Calculated properties

CO2 in P42/mnm (at 4 GPa) was studied in r²SCAN+D3(BJ) (remark: doubtful: two programs disagree under rVV10), where its electron effective mass equals 0.83 m_e.
Within WC, RbIn2TlSe4 in P-6m2 is found to have a hole effective mass (harmonic mean over directions) of 0.720 m_e.
Mg2CuGaSe4 in I-4 was studied in r²SCAN+D3(BJ), where its hole effective mass (harmonic mean over directions) equals 0.611 m_e.
Sn2Cd2Sr in P21/m was studied in LDA, where its atomic volume equals 26.2 Å³/atom.
RhHfLiGe in F-43m was studied in MACE-MPA-0 (machine-learned potential), where its K0 equals 180 GPa.
AgCs5As2 in R-3m was studied in WC, where its hole effective mass (harmonic mean over directions) equals 0.699 m_e, its G_Hill equals 6.63 GPa, its VRH Young's modulus equals 17.70 GPa, its elastic modulus C11 equals 32.19 GPa and its elastic modulus C12 equals 16.18 GPa.
Within HSE06, ZnCaSeTe in R3m is found to have an atomic volume of 32.0 Å³/atom.
Within PBEsol, V2W2CN3 in Cmmm is found to have an atomic volume of 9.4 Å³/atom.
NbNaO2 in P-6m2 was studied in MACE-MPA-0 (machine-learned potential), where its lowest zone-center optical phonon frequency (negative if imaginary) equals 126.4 cm^-1.
Within LAK, GaAlHf6N in F-43m is found to have an average DOS within approximately ±0.2 eV of the Fermi level of 0.790 states/eV per atom.
Within r²SCAN, ScYSe in P4/nmm (-1.6% biaxial strain in the (001) plane) is found to have a lattice parameter a of 3.977 angstrom, a cell parameter along the c axis of 8.122 angstrom, a density of 5.501 g cm⁻³, an average nearest-neighbor distance of 2.878 angstrom, a minimum first-shell distance around Sc of 2.812 angstrom and a longest Sc–neighbour distance in the first coordination sphere of 2.876 angstrom.
As measured, unstrained CaC2 (P-1) has a volume of 16.32 Å³/atom (diffraction). CaC2 (calcium dicarbide) in I4/mmm (+4.5% biaxial strain in the (001) plane) was studied in optB88-vdW, where its atomic volume equals 17.2 Å³/atom.